Calculated properties

DFT-HSE06 run on langasite-type La3Zn3Ge2SbO14 finished: computed band gap = 4.84 eV
r2SCAN+rVV10 run on Mn5As2Se2 (space group P3m1) finished: computed band gap = 0.07 eV
r2SCAN+rVV10 run on CsBaBr3 (space group Cmcm) finished: computed band gap = 4.91 eV
DFT-HSE06 run on BaMg2P2 (space group Pnma) finished: computed band gap = 1.88 eV
DFT-r2SCAN run on KCuMnF6 (space group P2/m) finished: computed band gap = 0.30 eV
r2SCAN+rVV10 run on Cs2Mn4SnSb2 (space group I4/mmm) finished: computed band gap = 0.54 eV
DFT-HSE06 run on LiMgVO4 (space group Cmcm) finished: computed band gap = 5.06 eV [measured: band gap 3.43 eV (powder, UV-Vis diffuse reflectance)]
DFT-HSE06 run on MgPuO2(OH)4·2H2O (space group P-1) finished: computed band gap = 3.23 eV